How well do first-principles methods describe C7H7N3O2 (Pc)?

Volume
- measured: 9.57 Å³/atom (120 K, diffraction)
- calculated, r2SCAN+rVV10: 9.06 Å³/atom